Calculated properties

VC2 (P6/mmm), spin polarization neglected
functional: DFT (PBE)
E_f: 0.75 eV/atom

CsNaSe3 (Cmc2_1), spin polarization neglected
functional: r2SCAN+rVV10
G-modulus: 11 GPa
E: 27 GPa

NaSrSb (P4/nmm)
functional: DFT (r2SCAN)
calculated energy band gap: 1.40 eV

RaPa2O6 (P4/mmm)
functional: DFT (r2SCAN)
total magnetic moment per atom: 0.00 μB per atom

BaNiO2 (I212121)
functional: r2SCAN+U
volume per atom: 16.6 Å3/atom
expt.: BaNiO2 (Cmcm): volume 15.58 Å³/atom (diffraction)

LiGeI3 (P3m1)
functional: r2SCAN+D4
E_f: -0.69 eV/atom

Cs2Te5 (Cmcm)
functional: hybrid DFT (HSE06)
calculated energy band gap: 1.07 eV

LiGeIrO4 (Imma)
functional: DFT (PBEsol)
total magnetic moment per atom: 0.00 μB per atom

rocksalt FeH
functional: DFT (r2SCAN)
maximum local magnetic moment: 2.48 μ_B
net magnetization: 2.18 T
abs(P(EF)): 59 %
lowest energy among non-FM spin configurations, referenced to FM: 52 meV per magnetic atom
expt.: FeH (P63/mmc): ordered moment 2.2 μB (powder, for Fe); FeH (ε' (double hcp), P63/mmc): saturation moment per atom 1.1 μB (0 K, approximate, x about 1)

beta-SbO2
functional: hybrid DFT (HSE06)
calculated direct band gap: 3.66 eV
expt.: SbO2 (Pna21): band gap 3.26 eV (powder, UV-vis absorption at room temperature)

Ba2B6O11 (Pc)
functional: DFT (r2SCAN)
volume per atom: 11.0 Å3/atom

LiBeCl3 (C2/m)
functional: r2SCAN0
calculated direct band gap: 8.83 eV
calculated density: 1.95 g/cm³
formation energy with respect to competing phases: 30 meV/atom

AgHgF4 (P4/mbm)
functional: DFT (r2SCAN)
total magnetic moment per atom: 0.00 μB per atom

NaAgMnI4 (I-4)
functional: r2SCAN+rVV10
total magnetic moment per atom: 0.00 μB per atom

HeK4ZnAs2 (R-3m)
functional: hybrid DFT (HSE06)
calculated direct band gap: 1.79 eV

TlCu3S2 (P-3m1), element: Tl
functional: r2SCAN, harmonic
r2SCAN frequency of the lowest optical mode at Γ (negative values denote imaginary frequencies): 40 cm-1
maximum Γ-point phonon frequency ω_max (r²SCAN, no non-analytic term correction): 429 cm-1
lowest wavenumber of the cell-doubling phonons calculated with r2SCAN (negative if imaginary): 22 cm-1
largest-magnitude imaginary frequency in the r2SCAN phonon spectrum (shown as negative, 0 if none): 0 cm-1
highest phonon frequency calculated with r2SCAN: 437 cm-1
average phonon frequency ⟨ω⟩ calculated with r2SCAN: 161 cm-1

CuScS2 (P3m1)
functional: vdW-DF3-opt2
calculated density: 3.99 g/cm³
formation energy with respect to competing phases: -30 meV/atom

Ge2As2Te5 (P-3m1)
functional: hybrid DFT (HSE06)
calculated energy band gap: 0.00 eV

Li4LaBr5 (R3m)
functional: HSEsol
calculated energy band gap: 0.00 eV

LiFe(O2)2 (P4_2/n)
functional: r2SCAN+U
E_f: -0.87 eV/atom

BaSrTa2O7 (Immm)
functional: DFT (r2SCAN)
calculated density: 7.31 g/cm³
formation energy with respect to competing phases: -12 meV/atom
atomization energy per atom: 6.93 eV/atom

PtSnTe (P213)
functional: DFT (r2SCAN)
total magnetic moment per atom: 0.00 μB per atom

Na2SbBr5 (C2)
functional: r2SCAN+rVV10
calculated density: 3.78 g/cm³
formation energy with respect to competing phases: 50 meV/atom
atomization energy per atom: 2.74 eV/atom

Li2GeS3 (Cmc2_1)
functional: r2SCAN+rVV10
calculated density: 2.51 g/cm³
formation energy with respect to competing phases: -20 meV/atom
atomization energy per atom: 3.78 eV/atom

K2SrY2Se5 (P2/m)
functional: r2SCAN+rVV10
total magnetic moment per atom: 0.00 μB per atom

MnFe3Si2 (P-3m1)
functional: DFT (r2SCAN)
calculated density: 7.26 g/cm³
formation energy with respect to competing phases: 64 meV/atom
atomization energy per atom: 4.65 eV/atom
DOS at EF: 0.43 per eV per atom

PdSeS (Pca21)
functional: r2SCAN+rVV10
total magnetic moment per atom: 0.00 μB per atom

K3LiSb4O12 (R3)
functional: DFT (r2SCAN)
calculated energy band gap: 2.51 eV

Be5P4N10 (Cm)
functional: DFT (PBE)
calculated density: 3.18 g/cm³
formation energy with respect to competing phases: 33 meV/atom
atomization energy per atom: 5.32 eV/atom

FeScF6 (R-3)
functional: hybrid DFT (HSE06)
Eg^HSE06: 5.60 eV

LuO2H (P63/mmc)
functional: DFT (PBE)
calculated density: 7.35 g/cm³
formation energy with respect to competing phases: 75 meV/atom
atomization energy per atom: 5.69 eV/atom

La2NiCrO6 (P-1)
functional: r2SCAN+U
E_f: -2.85 eV/atom